First-principles data

At the rigid-ion Morse (force field) level, orthorhombic ZrGeSi<sub>4</sub>O<sub>12</sub> [C222] shows a volume of 16 Å³/atom.
Experiment gives CdTe (F-43m) a volume of 34.01 Å³/atom (diffraction). At the r2SCAN+D4 level, wurtzite CdTe shows a volume of 35 Å³/atom.
At the GGA-PBEsol level, orthorhombic PbSiGe<sub>2</sub> [Pmn2<sub>1</sub>] shows a volume of 26 Å³/atom.
At the MACE-MPA-0 (machine-learned potential) level, ZrTi3VN5 [I4mm] shows a volume of 10 Å³/atom.
At the PET-OMat-S+D3(BJ) (machine-learned potential) level, chalcopyrite MgSiN2 [I-42d] shows a volume of 11 Å³/atom.
At the PET-OMAD-S (machine-learned potential) level, trigonal In<sub>8</sub>As<sub>3</sub>PSb<sub>4</sub> [P3m1] shows a volume of 31 Å³/atom.
At the GGA-PBEsol level, rhombohedral Tl<sub>4</sub>C<sub>2</sub>TeS [R3m] shows a volume of 25 Å³/atom.
According to GGA-PBEsol, triclinic SnTiGeSiO<sub>8</sub> [P1] has a volume of 19 Å³/atom.
At the SevenNet-l3i5 (machine-learned potential) level, monoclinic NbScO<sub>4</sub> [Pc] shows a volume of 11 Å³/atom.
At the LAK level, tetragonal SrCsBrCl<sub>2</sub> [P4mm] shows a volume of 39 Å³/atom.
At the PBE+D3(BJ) level, AlGaAs2 [P3m1] shows a volume of 23 Å³/atom.
At the SevenNet-l3i5+D3(BJ) (machine-learned potential) level, trigonal ZrHf<sub>2</sub>Se<sub>6</sub> [P-31m] shows a volume of 25 Å³/atom.